Computed values

When alpha-Ga2O3 (R-3c) is calculated with r²SCAN, the formation enthalpy is -2.1 eV per atom. Experiment gives Ga2O3 (C2/m) a formation enthalpy of -2.24 eV/atom (298 K).

When AlCoRuTa (P4mm) is calculated with revPBE (remark: doubtful: it includes the strain energy of another functional's geometry), the formation enthalpy is -0.5 eV per atom.

We ran PBEsol on rock-salt NbC (Fm-3m) and found that its volume per atom is 11 Å3/atom. In experiments on NbC (Fm-3m), the volume is 11.16 Å³/atom (diffraction).

We ran rev-vdW-DF2 on a H_{i} (q = 0) center in MoS4Ta (P-6m2) (simulation box of 24 atoms) and found that its mean density of states in a window of roughly ±0.4 eV centred on EF is 0.247 states/eV per atom.

When MoSe4Sn (P2_1/m) is calculated with PBE+D3(BJ), the formation enthalpy is -0.3 eV per atom.

We ran PBEsol on a (010)-oriented AsNi2P surface (C2/m) (d_slab = 7.0 Å) and found that its mean density of states in a window of roughly ±0.2 eV centred on EF is 0.472 states/eV per atom.

We ran PBE+D3(BJ) on cubic ClCsO4 and found that its volume per atom is 20 Å3/atom. When it is measured, the volume is 21.01 Å³/atom (diffraction).

When a 2D form of CrGe2Te6W (R3) (thickness of 2 layers) is calculated with LDA, the mean density of states in a window of roughly ±0.2 eV centred on EF is 0.751 states/eV per atom, the spin polarisation near the Fermi level is -0.59 % and the maximum local spin moment is 2.920 μB.

We ran PBE on a P_{N} (q = 0) center in AlIn2NP2 (P3m1) (24 atoms per supercell, pure elements as reference) (remark: doubtful: it includes the strain energy of another functional's geometry) and found that its formation energy E_f is -0.7 eV.

We ran RPBE on a 2D form of Te2W and found that its E_vac − E_VBM is 4.6 eV.

When a P_{As} center in CuPt-ordered AsGa2Sb (1 in every 7 substituted) is calculated with PBEsol (remark: doubtful), the mean density of states in a window of roughly ±0.4 eV centred on EF is 0.043 states/eV per atom.

We ran mBJ on KLiNbO6Ta (R3) and found that its theoretical band-gap energy is 3.5 eV.

When Pd substituting for Ni (next to 4 Co, 4 Fe and 4 Ni) in MnFeCo3Ni3 (P4mm) (8.33% Pd) is calculated with r²SCAN, the a-axis length is 3.550 Å, the length of lattice vector c is 7.194 Å, the mean dopant–neighbour distance over the 12 closest atoms is 2.561 Å and the relative change in volume per atom is 1.528 %.

When C3N6Na5 (Im-3m) is calculated with r²SCAN (remark: doubtful), the mean density of states in a window of roughly ±0.4 eV centred on EF is 0.361 states/eV per atom.

When the (010) surface of In2GaSb2As (Cm) (9.0 Å film) is calculated with PBEsol, the E_vac − E_VBM is 4.6 eV.

When a neutral K vacancy in K2As2SnS6 (P-3) (33-atom cell) is calculated with HSE06, the theoretical maximum bandgap in the neighbourhood of the Fermi energy is 1.589 eV, the theoretical HOMO-LUMO energy gap ΔEHL is 0.000 eV, the total magnetization of the cell is 1 μB and the maximum local spin moment is 0.046 μB. Experiment gives undoped K2As2SnS6 (P-3) a band gap of 1.89 eV (powder, diffuse reflectance).

We ran r²SCAN on N5Ti4Zr (I4/m) and found that its mean density of states in a window of roughly ±0.2 eV centred on EF is 0.440 states/eV per atom.

We ran EAM (force field) on Ni2PdPt (Pmmm) (remark: without LO-TO splitting) and found that its highest optical phonon frequency at Γ is 255 cm-1.

We ran PBEsol on delafossite CuO2Y (R-3m) and found that its volume per atom is 15 Å3/atom.

We ran PBEsol on C2NbTa3 (P2/m) and found that its formation enthalpy is -0.6 eV per atom.

We ran HSE06@PBE on a 2D form of MoSeTe (Pmma) (thickness of 2 layers) and found that its theoretical band-gap energy is 1.3 eV.

We ran PBE on a (100)-oriented NbO5Ta surface (Pmn2_1) (d_slab = 9.6 Å) and found that its E_vac − E_VBM is 6.2 eV.

When the (001) facet of galena (PbS) (d_slab = 14.9 Å) is calculated with HSE06, the E_vac − E_VBM is 4.6 eV. Measurements on PbS (Fm-3m) find an ionisation energy of 5 eV (photoemission threshold).

We ran LDA on a 2D form of Mo2S3Se (P2_1/m) (1-layer) (remark: doubtful) and found that its CBM depth below vacuum is 4.2 eV.

We ran PBE on a (110)-oriented N2TiZr surface (P4/mmm) (d_slab = 6.7 Å) and found that its surface energy per unit area is 1.2 J/m2.

We ran PBEsol on a (11-20)-oriented CdGeN2 surface (P3m1) (d_slab = 9.8 Å) and found that its E_vac − E_VBM is 5.0 eV.

When BaO6Pb2Sr (Imm2) is calculated with r2SCANh, the theoretical band-gap energy is 1.0 eV.

When a (0001)-oriented hexagonal Na3Sb surface (d_slab = 14.2 Å) is calculated with PBEsol, the surface energy per unit area is 0.3 J/m2.

When a Br_{Cl} center in a sheet of ClNZr (1 in every 8 substituted) is calculated with HSE06@PBE (remark: doubtful), the E_vac − E_VBM is 7.1 eV.

We ran LDA on a (11-20)-oriented AlAs3GaIn surface (P3m1) (d_slab = 8.3 Å) and found that its theoretical Eg^dir is 1.119 eV.

When an Ag_{Hf} (q = 0) center (next to 4 Ag and 8 Hf) in AgCdHf2 (P4mm) (biaxially strained by -1.5% in the (001) plane, cell of 32 atoms) is calculated with PBE, the mean density of states in a window of roughly ±0.4 eV centred on EF is 0.512 states/eV per atom.

We ran PET-OMAD-S+D3(BJ) (machine-learned potential) on Cd2HgZn3Se3Te3 (P31m) and found that its Voigt–Reuss–Hill shear modulus is 14.67 GPa, its Young's modulus (Voigt–Reuss–Hill average) is 40.21 GPa, its Γ-point frequency of the computational cell's topmost phonon branch is 204.6 cm-1, its HgZnSeTe–CdZnSeTe mixing energy (P3m1 endmembers as reference) is 0.173 meV/atom, its Poisson's ratio νH in the Hill approximation is 0.370 and its longitudinal acoustic velocity (polycrystalline average) is 3.355 km/s.